DFT results

| formula | space group | experiment | theory | speed of sound (longitudinal, polycrystalline) [km s⁻¹] | isotropic aggregate V_S [km s⁻¹] | Debye temperature (elastic) [K] |
|---|---|---|---|---|---|---|
| hexagonal calcium silver arsenide CaAgAs | P-6m2 | CaAgAs (P-62m): Debye temperature = 278 K (single crystal, calorimetric, low-temperature Cp/T fit with T^3 and T^5 terms) | PBEsol | 4.167 | 2.195 | 259.4 |
| cubic AlYZn2 intermetallic | Fm-3m | - | PET-OMAD-S (machine-learned potential) | 4.390 | 2.166 | 277.4 |